Computed values

low-cristobalite aluminum orthophosphate (C2221) by r2SCAN meta-GGA → lattice constant a 7.096 Å, lattice constant b 7.108 Å, lattice constant c 6.994 Å [expt.: a = 7.103, b = 7.096, c = 7.011 Å (orthorhombic alpha-cristobalite type, C2221 setting, powder XRD, on the paper's own axes)]
LaRhSi (P213), (001)-oriented surface, 6.3 Å thick film by HSE06 hybrid DFT → work function 3.3 eV
BaIr2Sn2 (Cmme), substitutional aluminum impurity at the tin site (Al_Sn) (4-fold site), 1 out of 12 by HSE06 hybrid DFT → density of states within about 0.4 eV of the Fermi level 0.418 states/eV per atom
HfPt3S8 (C2/m) by rVV10 → volume 21 Å³ per atom